hybrid DFT (HSE06) gives Li2CuAsS4 (I-42m, no. 121) a lowest zone-center optical phonon frequency (negative if imaginary) of 87.98 cm⁻¹.
hybrid DFT (HSE06) predicts that HfMoC (Fmmm) has an electronic density of states near the Fermi level (within about 0.2 eV) of 0.387 states/eV per atom.
optPBE-vdW predicts that δ-tungsten monocarbide (ε_[0001] = +0.8%, uniaxial) has an electronic density of states near the Fermi level (within about 0.2 eV) of 0.143 states/eV per atom, a strain energy of 1.765 meV/atom and a σ (uniaxial, tension positive) of 6.717 GPa.
PET-OMAD-S (machine-learned potential) gives SrAl2C2 (P-3m1) (remark: without LO-TO splitting) a highest phonon wavenumber at q = 0 (without LO–TO splitting) of 543 cm⁻¹.
DFT (PBEsol) gives ordered Sc0.25In0.25Al0.5N (R-3m, no. 166) an effective mass of electrons of 0.48 m_e.
TPSS predicts that AuGaSe2 (P4_2/m, no. 84) (-1% biaxial strain parallel to (110)) has a calculated min. direct gap of 2.927 eV.
DFT (PBEsol) gives YNbSe4 (C2/c) a mean atomic volume of 23.9 Å^3/atom.
hybrid DFT (HSE06) gives SrMgPdGe2 (F222) a calculated VBM–CBM gap of 0.00 eV.
In experiments on BaPdGe3 (I4mm), a = 4.551 Å (single crystal, single-crystal X-ray diffraction). DFT (r2SCAN) predicts that BaPdGe3 (I4mm, no. 107) has a unit-cell parameter a of 4.589 angstrom, a lattice constant c of 10.36 angstrom, a density of 7.029 g/cc, a mean nearest-neighbour distance of 2.733 angstrom, a shortest bond length from Ba to its first coordination sphere of 3.423 angstrom and a distance from barium to the furthest atom in its first coordination sphere of 3.659 angstrom.
rSCAN predicts that ScV2N2 (Immm, no. 71) has an electronic density of states near the Fermi level (within about 0.2 eV) of 0.473 states/eV per atom.
MS-B86bl gives ordered InAs0.75Sb0.25 (R3m, no. 160) a mean atomic volume of 30.7 Å^3/atom.
mBEEF gives ZrTiNbN3 (P312) an electronic density of states near the Fermi level (within about 0.4 eV) of 0.508 states/eV per atom.
SevenNet-0 (machine-learned potential) predicts that AuPdIn2 (Pm, no. 6) (remark: doubtful; without LO-TO splitting) has a highest phonon wavenumber at q = 0 (without LO–TO splitting) of 141 cm⁻¹.
BEEF-vdW predicts that VSeTe (C2/m, no. 12) has a magnetic moment per atom of 0.27 μ_B/atom.
MS-PBEl gives Ta5Hg (P4/mmm) an electronic density of states near the Fermi level (within about 0.2 eV) of 1.058 states/eV per atom.
DFT (LDA) predicts that TaAlCu4 (F-43m, no. 216) has an electronic density of states near the Fermi level (within about 0.2 eV) of 0.888 states/eV per atom.